Calculated properties

| compound | symmetry | case | experiment | functional | remark | result |
|---|---|---|---|---|---|---|
| Al3In5N8 | Cm | - | - | MACE-MPA-0 (machine-learned potential) | - | minimum optical phonon frequency ω_min at the Γ point (imaginary modes negative) 64.73 cm-1 |
| AlGa2InAsSb3 | Cm | - | - | DFT (r2SCAN) | - | calculated E_g 0.64 eV |
| GaAgZr | P-6m2 | with the lattice vectors of ZrAgAl | - | DFT (LDA) | - | calculated E_g 0.00 eV |
| TiZrHfSSe5 | P1 | - | - | r²SCAN+D3(BJ) | - | highest phonon frequency at q = 0 for the cell used in the calculation 307.6 cm-1; mixing enthalpy with respect to Cm Hf2ZrSSe5 and Cm ZrTi2SSe5 6.711 meV atom⁻¹ |
| SbAs2P9 | P1 | - | - | mTASK | - | near-Fermi-level density of states (DOS, window half-width ≈ 0.4 eV) 0.131 states/eV per atom |
| PdPt | P6_3/mmc | with the lattice vectors of PtAu | - | DFT (PBEsol) | - | ρ(300 K) 21.3 μΩ-cm |
| Al2InSc2N5 | R-3m | -2.4% equibiaxial strain in (0001) | - | DFT (r2SCAN) | - | cell parameter a 3.011 Å; c-axis lattice parameter 38.23 Å; crystal density 5.455 g/cm^3; ⟨d_NN⟩ 2.124 Å; shortest center-to-vertex distance in the In coordination polyhedron 2.271 Å; distance from In to its farthest first-shell neighbor 2.271 Å |
| MgBe3SeTe3 | R3m | - | - | hybrid DFT (HSE06) | - | calculated E_g 2.31 eV |
| TiNi2Ge | P63/mmc | - | - | MACE-MPA-0 (machine-learned potential) | - | minimum optical phonon frequency ω_min at the Γ point (imaginary modes negative) 86.39 cm-1 |
| Zn5Hg2MgS8 | P3m1 | - | - | DFT (PBEsol) | - | m_h* (harmonic average over directions) 0.428 m0; arithmetic mean of the Voigt and Reuss shear moduli 25.36 GPa; Hill-averaged Young's modulus 67.82 GPa; single-crystal elastic constant C11 101.5 GPa; single-crystal elastic constant C12 53.19 GPa |
| cadmium pyrophosphate | C2/m | - | - | hybrid DFT (HSE06) | - | calculated direct band gap 5.479 eV; m_h* (harmonic average over directions) 1.390 m0 |
| AlInLi2SeS3 | P1 | - | - | DFT (PBEsol) | - | cell volume per atom 21.7 Å3/atom |
| BiScO3 | Cc | (100) in-plane biaxial strain of +3%, no out-of-plane cell relaxation | - | DFT (r2SCAN) | without LO-TO splitting | highest optical phonon frequency at Γ 623 cm-1 |
| AgCuPS4 | I-4 | -1.5% biaxial strain in the (001) plane | - | DFT (r2SCAN) | - | relative change in the (001) interplanar spacing 2.282 % |
| scandium vanadate | P2/c | -0.8% uniaxial deformation along [010] | unstrained ScVO4 (I41/amd): volume = 11.79 Å³/atom (296 K, diffraction) | DFT (PBEsol) | - | cell volume per atom 10.0 Å3/atom |
| Zn4SnSe5 | Imm2 | - | - | MACE-MPA-0 (machine-learned potential) | - | minimum optical phonon frequency ω_min at the Γ point (imaginary modes negative) 23.91 cm-1 |